## ordered Mg₀.₂₅Cd₀.₂₅Zn₀.₅S (R3m), -1.2% strain applied along the [112̄0] axis
DFT (r2SCAN) results
remark: without LO-TO splitting
top zone-centre optical mode: 385 cm^-1

## CuF₃ (C2/m)
r2SCAN+D3(BJ) results
remark: without LO-TO splitting
top zone-centre optical mode: 518 cm^-1

## Sn₂Sc₆SiTe₃ (C2/m)
PET-OMAD-S (machine-learned potential) results
remark: without LO-TO splitting
top zone-centre optical mode: 314 cm^-1

## BaCaOSe (P63mc), on the lattice of BaCaOS
hybrid DFT (HSE06) results
remark: without LO-TO splitting
top zone-centre optical mode: 574 cm^-1

## Mo₄CoNb (Cmm2), lattice parameters set to NbWMo₄ values
DFT (r2SCAN) results
remark: without LO-TO splitting
top zone-centre optical mode: 237 cm^-1

## NaInS2 (P3m1)
SOGGA results
remark: without LO-TO splitting
top zone-centre optical mode: 303 cm^-1
measured: NaInS2 (rhombohedral layered, R-3m): highest zone-centre phonon = 293 cm⁻¹ (film, 300 K, Raman)

## Ga₃P₂Sb (I4̄m2), at a pressure of 6 GPa
DFT-PBEsol results
remark: without LO-TO splitting
top zone-centre optical mode: 371 cm^-1
measured: Ga3P2Sb (alloy, F-43m): highest zone-centre phonon = 335 cm⁻¹ (film, Raman scattering)

## Ir₂C (Pnnm)
MACE-MPA-0 (machine-learned potential) results
remark: without LO-TO splitting
top zone-centre optical mode: 402 cm^-1

## AlBP₂ (R3m)
DFT-PBEsol results
remark: without LO-TO splitting
top zone-centre optical mode: 706 cm^-1

## Sn₂Pb₃CdS₆ (Pm)
SevenNet-0 (machine-learned potential) results
remark: without LO-TO splitting
top zone-centre optical mode: 226 cm^-1

## CdRb₂GeSe₄ (I4̄2m)
PET-OMat-S (machine-learned potential) results
remark: without LO-TO splitting
top zone-centre optical mode: 257 cm^-1

## La2PtNiB2N2 (P-4m2)
DFT-PBEsol results
remark: without LO-TO splitting
top zone-centre optical mode: 1022 cm^-1

## Ag₄PtCu (C2/m)
hybrid DFT (HSE06) results
remark: without LO-TO splitting
top zone-centre optical mode: 188 cm^-1

## ordered Mg₀.₅Hg₀.₅S₀.₂₅Se₀.₇₅ (P3m1), -2% isotropic strain within the (101̄0) plane
DFT-PBEsol results
remark: without LO-TO splitting
top zone-centre optical mode: 346 cm^-1

## ordered PbSe₀.₂₅Te₀.₇₅ (Cmmm)
DFT (r2SCAN) results
remark: without LO-TO splitting
top zone-centre optical mode: 115 cm^-1

## K₃FrCl₄ (Cmmm)
DFT (r2SCAN) results
remark: without LO-TO splitting
top zone-centre optical mode: 163 cm^-1

## 2H beta-GaSe
rVV10 results
remark: without LO-TO splitting
top zone-centre optical mode: 288 cm^-1
measured: highest zone-centre phonon = 306.4 cm⁻¹ (hexagonal layered (beta), single crystal, Raman scattering)

## CdSrBaCl₆ (Imm2)
DFT-PBEsol results
remark: without LO-TO splitting
top zone-centre optical mode: 221 cm^-1

## ordered Si₀.₁Ge₀.₉ (I4̄m2), +1.6% strain applied along the [110] axis
Tersoff (force field) results
remark: without LO-TO splitting
top zone-centre optical mode: 429 cm^-1

## Ag₃Sb (Pmmn)
MACE-MPA-0 (machine-learned potential) results
remark: without LO-TO splitting
top zone-centre optical mode: 122 cm^-1

## Ru₃CN₂ (Amm2), lattice parameters set to Ta₃CN₂ values
DFT-PBEsol results
remark: without LO-TO splitting
top zone-centre optical mode: 657 cm^-1

## Cr₇Mo (I4/mmm)
hybrid DFT (HSE06) results
remark: without LO-TO splitting
top zone-centre optical mode: 362 cm^-1

## Al₂MgGeN₄ (I4̄2m)
SevenNet-0 (machine-learned potential) results
remark: without LO-TO splitting
top zone-centre optical mode: 698 cm^-1

## ordered In₀.₂₅Ga₀.₇₅As (I4̄2m)
hybrid DFT (HSE06) results
remark: without LO-TO splitting
top zone-centre optical mode: 268 cm^-1